With r2SCAN+U, we obtain for Cs2LiFe(AsO4)2 in Pc a calculated band gap of 2.92 eV.

Calculations on AgAuSc₂O₄ in P2/m, #10 (temperature: 300, carriers: holes, doping: 19) with AMSET in r2SCAN yield a μ_p at 300 K from AMSET of 86 cm2/V·s and an AMSET thermopower at 300 K for 10¹⁹ cm⁻³ hole doping of 237 μV/K.

Calculations on the (101) surface of LiVMoO6 in P-1 with DFT-r2SCAN yield an ionization energy of 8.59 eV.

Calculations on orthorhombic perovskite LaCrO₃ with DFT-r2SCAN yield a compression modulus of 186 GPa. Experiment gives it a bulk modulus of 188 GPa (high-pressure neutron powder diffraction at room temperature).

Calculations on ZnIn15O24 in R-3 with DFT-HSE06 yield a calculated minimum direct band gap of 0.64 eV.

Calculations on KZr₃N₄ in R3̄m, #166 with r2SCAN+rVV10 yield a compression modulus of 161 GPa.

With DFT-r2SCAN, we obtain for Fe₂Co₂GaBi in P6̄, #174 a compression modulus of 74 GPa.

Calculations on Cs2S6O19 in P-1 with r2SCAN+rVV10 yield a weighted surface energy of the Wulff shape of 0.16 J m-2, an area fraction of the dominant facet family in the Wulff shape of 25 %, an equilibrium morphology flatness of 1.09, an equilibrium crystal shape (ECS) elongation of 1.32, a sphericity of the Wulff shape of 0.86 and a formation energy of a 5 nm nanoparticle of -1.439 eV/atom.

Calculations on BaHfP₂ in P4/nmm, #129 with DFT-r2SCAN yield a mass per unit volume of 5.55 g/cc, an energy relative to competing phases of 22 meV per atom, a cohesive energy per atom of 5.13 eV/atom and a density of states at the Fermi level of 0.05 per eV per atom.

Calculations on GdY₁₇FeGa₅O₃₆ in Cm, #8 with DFT-r2SCAN yield a G-modulus of 67 GPa and a tensile modulus of 175 GPa.

With DFT-r2SCAN, we obtain for VMn₄Co₁₄ in P1̄, #2 a G-modulus of 107 GPa and a tensile modulus of 269 GPa.

With the study of a defect (r2SCAN, against HSE06's band edges), we obtain for Hᵢ in Cu₂Ga₂TeS₃ in C2, #5 a defect formation energy for a midgap Fermi level, minimized over the allowed atomic chemical potentials of 1.80 eV.

With G0W0@r2SCAN, we obtain for AlP in P-3m1 a minimum vertical band gap from one-shot GW with spin-orbit coupling of 2.81 eV and a calculated G0W0+SOC direct–fundamental gap difference of 1.00 eV.

Calculations on Lu3V7C8 in I4/m with a learned potential, on a structure that the potential relaxed and DFT didn't yield a V_MLIP (MLIP-relaxed geometry, not DFT-relaxed) of 11.48 Å^3/atom, a formation energy from a machine-learning potential on its own relaxed structure without DFT relaxation of -0.474 eV/atom and a ΔE_MLIP vs. competing phases (MLIP-relaxed, not DFT-relaxed) of 93 meV per atom.

With DFT-r2SCAN, we obtain for LaTa₃O₉ in Pmma, #51 a heat of formation of -3.30 eV/atom.

With DFT-r2SCAN, we obtain for the (001) surface of Mn₂Ni₄InGa in P4/mmm, #123 a surface energy per unit area of 1.88 J m-2.